Simulation summary

| crystal | space group | system | experimental value | functional | result |
|---|---|---|---|---|---|
| hexagonal CrFeAs | P6̄2m | - | - | r2SCAN meta-GGA | atomic volume 14.5 Å³ per atom |
| tetragonal BiSc₄Te₃ | I4/mmm | - | - | r2SCAN+rVV10 | E_f -1.19 eV atom⁻¹ |
| tetragonal CaBe₂N₂ | I4/mcm | - | - | diffusion Monte Carlo on cohesion (with LDA's fixed nodes) | DMC cohesive energy 4.92 eV atom⁻¹ |
| orthorhombic Mg₂CdZnS₄ | Pmn2₁ | - | - | HSE06 hybrid DFT | calculated E_g^dir 3.59 eV; calculated fundamental gap including spin–orbit effects 3.56 eV |
| triclinic K₁₀Co₄O₉ | P1 | - | - | r2SCAN meta-GGA | total magnetic moment per atom 0.00 μB per atom |
| orthorhombic CaLa₂H₈ | Immm | - | - | the RPA on formation and cohesion (on r2SCAN's orbitals) | random-phase-approximation (RPA) formation energy -0.62 eV atom⁻¹ |
| tetragonal TiAu₂ | I4/mmm | - | volume = 16.74 Å³/atom (diffraction) | r2SCAN meta-GGA | atomic volume 16.9 Å³ per atom |
| InBi | Pm-3m | - | - | r2SCAN meta-GGA | total magnetic moment per atom 0.00 μB per atom |
| rhombohedral BiGeTe₃ | R3̄ | light: 638, lifetime: 1, gap: HSE06, bands: semilocal | - | HSE06, with r2SCAN's spin-orbit correction | calculated bandgap of the PV cell absorber 0.28 eV |
| wolframite-type ScNbO₄ | P2/c | - | - | r2SCAN meta-GGA | calculated density 4.80 g/cm3; energy relative to the most stable decomposition products -54 meV/atom; cohesion energy 7.00 eV atom⁻¹ |
| Ti10Al3Sb3 | P-62m | - | - | PBEsol+DMFT at 600 K with a fixed double counting, paramagnetic | DMFT gap in the paramagnetic phase 0.0 eV; m*/m_band (DMFT) 1.27; Sommerfeld coefficient γ per formula unit from DMFT 36.4 mJ/(mol K²); largest equal-time local moment ⟨m_z²⟩^(1/2) from dynamical mean-field theory (DMFT) 1.69 μB; maximum persistent local moment μ_loc (one Cartesian component, paramagnetic DMFT) 0.22 μB |
| monoclinic Sr₂CdTeO₆ | C2/m | - | Sr2CdTeO6 (P21/c): band gap = 3.8 eV (powder, diffuse reflectance) | r2SCAN meta-GGA | calculated E_gap 2.52 eV |
| rhombohedral Mn₄Co₁₁Ge₅ | R3̄m | - | - | r2SCAN+DMFT at 600 K with a fixed double counting | minimum of the magnetic-ion character at the VBM and at the CBM (DMFT, 0 if gapless or if the gap is set by a wide band) 0.00 %; mean persistent Mn moment (DMFT) 3.38 μB |
| cubic TaMo | Pm3̄m | - | - | r2SCAN meta-GGA | total magnetic moment per atom 0.00 μB per atom |
| La3MnRuS7 | P21 | - | - | r2SCAN meta-GGA | atomic volume 22.6 Å³ per atom |
| (001)-oriented low-temperature V₃O₅ surface | - | - | - | r2SCAN meta-GGA | work function φ 4.77 eV |